Simulation summary

crystal	symmetry	case	functional	remark	result	experiment
Y2Rh	#225	-	AM05+SOC	doubtful: it includes the strain energy of another functional's geometry	ΔE_f -0.46 eV per atom	-
Sc3Ti3Ru2Al4	I4/mmm	-	r²SCAN	without LO-TO splitting	highest-frequency Γ mode without LO–TO splitting 362 cm^-1	-
HfTiSi	#129	+0.8% uniaxial strain along [110]	r2SCAN+SOC	-	volume 17.2 Å³/atom	-
WZ indium phosphide	-	+1.5% uniaxial strain along [1-100], other dimensions held	r²SCAN	-	calculated band gap 1.00 eV	InP (wurtzite, P63mc): band gap 1.49 eV (nanostructure, 10 K, transient Rayleigh scattering)
SrPtSi3	#107	-	mBEEF	-	calculated band gap 0.00 eV	-
NiAs-type RhBi	-	-	PBEsol+DMFT	-	largest local d moment surviving at long times in the paramagnet 0.054 μ_B; largest instantaneous d-shell magnetic moment 1.139 μ_B; quasiparticle mass enhancement factor m*/m_b 1.092	-
ordered In0.25Al0.75Sb0.5P0.5	#156	+1.5% uniaxial strain along [1-100], other dimensions held	r²SCAN	-	calculated band gap 0.47 eV	-
Ba4B2O6BrCl	P3m1	-	LAK	doubtful: it includes the strain energy of another functional's geometry	ΔE_f -3.06 eV per atom	-
TaWS3Te	#156	+3% uniaxial strain along [1-100]	r2SCAN+D3(BJ)	-	lattice parameter along the a axis 3.404 Å; cell length c 12.59 Å; calculated density 7.879 g/cc; mean distance to the closest neighbouring atom 2.491 Å; shortest Ta–neighbor distance in the first coordination shell 2.468 Å; distance from tantalum to the furthest atom in its first coordination sphere 2.500 Å	-
MoCoRh5Pb	Pmmm	on the lattice of MoCoRh5Ga	HSEsol	-	calculated band gap 0.00 eV	-
Li2YScI8	#12	-	TASK	doubtful	conduction-band effective mass 1.51 m_e	-
Rb2CdF2Cl2	#139	-	HSE	-	calculated band gap 5.30 eV	-
ordered AgTe0.5S0.5	#36	-	r²SCAN	-	volume 24.9 Å³/atom	-
Pt2Te2Cl3F	P1	-	GAM	-	reciprocal of the direction-averaged inverse hole effective mass 1.308 m_e	-
coesite (silica)	-	-0.5% biaxial strain in the (010) plane	B3LYP	-	calculated band gap 8.10 eV	unstrained SiO2 (amorphous): band gap 9.1 eV
ordered GaTe0.5Se0.5	#187	+2.4% uniaxial strain along [11-20], other dimensions held	PET-OMAD-S+D3(BJ) (machine-learned potential)	-	E(ε) − E(0) 3.678 meV per atom; uniaxial stress σ (positive in tension) 1.885 GPa	-
ordered Si0.5Ge0.5	#187	-	OFR2	-	volume 21.1 Å³/atom	-
GaPOTeSe2	#1	-	SevenNet-l3i5 (machine-learned potential)	-	ΔE_f -0.60 eV per atom	-
CaNi4O8	R-3m	-1.5% uniaxial strain along [0001]	v2-sregTM	-	N(E) within ~0.4 eV of E_F 0.431 states/eV per atom; spin polarization P close to the Fermi level 28.75 %; highest spin moment of any atom 1.531 μ_B	-
cesium bromide (CsBr)	#160	-	PET-OMAD-S (machine-learned potential)	-	G_H 5.09 GPa; VRH-averaged elastic modulus E 13.46 GPa; total energy with respect to the CsCl structure type 9.64 meV per atom; Poisson's ratio (Hill) 0.323; longitudinal sound velocity v_l (polycrystalline) 2.253 km/s; polycrystalline shear wave velocity 1.152 km/s	CsBr (CsCl structure, Pm-3m): longitudinal speed of sound 2.464 km/s (polycrystal, derived from elastic constants and density, VRH average); CsBr (CsCl type, Pm-3m): transverse speed of sound 1.413 km/s (single crystal, 286 K, Hill average of single-crystal constants, ultrasonic pulse); CsBr (Pm-3m): shear modulus 9 GPa (polycrystal, 260 K, Hill average computed from single-crystal elastic constants), Poisson's ratio 0.262 (polycrystal, 260 K, Hill average computed from single-crystal elastic constants); CsBr (cubic, Pm-3m): Young's modulus 23 GPa (293 K, polycrystal average from single-crystal data)
LaAuGa6	#123	at 5 GPa	GGA-PBEsol	-	calculated band gap 0.00 eV	-
Sr3Al2As4	C2/c	-	r²SCAN	-	calculated density 4.213 g/cc; mean distance to the closest neighbouring atom 2.679 Å; lattice parameter along the a axis 13.55 Å; b 10.47 Å; cell length c 6.852 Å; interaxial angle β in the conventional cell 90.65 deg	density 4.259 g/cm³ (monoclinic, 200 K, from X-ray cell)
AgIr2Cu	#123	-	PET-OMat-S (machine-learned potential)	-	incompressibility 190 GPa	-
Cs5CuSbAs	#160	-	LDA	-	conduction-band effective mass 0.21 m_e	-